| Compound | Symmetry | Case | Theory | Remark | Result | measured |
|---|---|---|---|---|---|---|
| B2 AgSc(110) surface | - | 12.2 Å thick film | rev-vdW-DF2 | - | density of states within about 0.2 eV of the Fermi level 1.082 states/eV per atom | - |
| Mn$_{2}$BaP$_{2}$ | I4/mmm | Se atom occupying a P lattice site, 1 out of 10 | r2SCAN | doubtful: it includes the strain energy of another functional's geometry | substitution energy 0.25 eV | - |
| ordered Sn$_{0.125}$Si$_{0.875}$C | Pm | neutral Si vacancy (site 7 of 7), 32-atom supercell | HSE06 | doubtful | calculated widest gap near the Fermi level 0.838 eV | - |
| AlAg | R$\bar{3}$m | - | PBE | - | density of states within about 0.2 eV of the Fermi level 0.363 states/eV per atom | - |
| cristobalite-type BAsO$_{4}$ | - | neutral O vacancy, 30-atom supercell | LDA | - | calculated widest gap near the Fermi level 3.255 eV; calculated gap between filled and empty levels 3.255 eV | - |
| alumotantite (TaAlO$_{4}$) | - | (010)-oriented surface, 11.4 Å thick film | PBE | - | electron affinity 3.58 eV | - |
| gamma-AlH$_{3}$(010) surface | - | 11.0 Å thick film | HSE06+D3(BJ) | - | calculated band gap 3.98 eV | bulk AlH3 (R-3c): optical gap = 3.72 eV (powder, UV-vis diffuse reflectance absorption edge) |
| MgCu2ZrC2 | P4/mmm | - | PBE | - | formation energy 0.09 eV/atom | - |
| ordered SnAs$_{0.75}$P$_{0.25}$ | Pm$\bar{3}$m | neutral As-on-Sn antisite defect (next to 6 As), 32-atom simulation cell, with respect to the elemental phases | PBE | doubtful | formation energy 0.39 eV | - |
| ilmenite-type SnMgO$_{3}$ | R$\bar{3}$ | - | r2SCAN | - | hole mass (harmonic mean over directions) 1.812 m_e | - |
| CoYO$_{3}$ | R$\bar{3}$c | - | PBE | - | shear modulus (Hill average) 87.30 GPa; Young's modulus (Hill average) 228.4 GPa; elastic constant C11 329.8 GPa; elastic constant C12 176.1 GPa; elastic constant C13 131.3 GPa; elastic constant C33 268.9 GPa | - |
| ordered Zn$_{0.25}$Cd$_{0.75}$As$_{2}$ | C222 | - | PBEsol | doubtful: the gap is so narrow that the bands may be inverted | hole mass (harmonic mean over directions) 0.177 m_e | - |
| Fe4SbAs | P4mm | neutral As interstitial, 24-atom cell, from the pure elements | MACE-MPA-0 (machine-learned potential) | - | formation energy 0.40 eV | - |
| fluorite-type CuAl$_{2}$(110) surface | - | 8.2 Å thick film | PBEsol | doubtful | density of states within about 0.2 eV of the Fermi level 0.536 states/eV per atom | - |
| Tl3VS4 | I-43m | - | PBEsol | - | calculated band gap 1.86 eV | optical gap = 1.8 eV (optical transmittance edge) |
| orthorhombic PtSi(100) surface | - | 11.2 Å thick film | PBEsol | - | surface energy 1.74 J/m2 | - |
| InSb$_{3}$Te$_{6}$ | - | Cl atom occupying a Te lattice site (site 5 of 6) in a sheet, 1 out of 12 | LDA | doubtful | work function 4.85 eV | - |
| AlGaCu | F$\bar{4}$3m | - | PET-OMat-S (machine-learned potential) | - | shear modulus (Hill average) 31.48 GPa; Young's modulus (Hill average) 84.06 GPa; elastic constant C11 116.7 GPa; elastic constant C12 68.97 GPa; elastic constant C44 37.91 GPa; Poisson's ratio (Hill average) 0.335 | - |
| NbTaTiC$_{3}$ | I4mm | neutral Ta vacancy, 30-atom supercell | PBE | - | density of states within about 0.4 eV of the Fermi level 0.270 states/eV per atom | - |
| Co$_{2}$MoTiSi$_{2}$(100) surface | Pmn2$_{1}$ | 5.4 Å thick film | PBE | - | work function 4.58 eV | - |
| tetragonal YC$_{2}$ | - | - | PBEsol | - | density of states within about 0.4 eV of the Fermi level 0.262 states/eV per atom | - |
| ZrSi2 | Cmcm | (001) surface, 3.7 Å film | PBE | doubtful: it includes the strain energy of another functional's geometry | surface energy 1.60 J/m2 | - |
| MoW$_{2}$Ta$_{2}$ | Fmm2 | - | EAM (force field) | - | bulk modulus 250 GPa | - |
| ZrTiO4 | Pmma | Nb substituting for Ti, 25% Nb | PBEsol | doubtful | net spin moment of the cell 0.000 μB; largest spin moment on one atom 0.000 μB | - |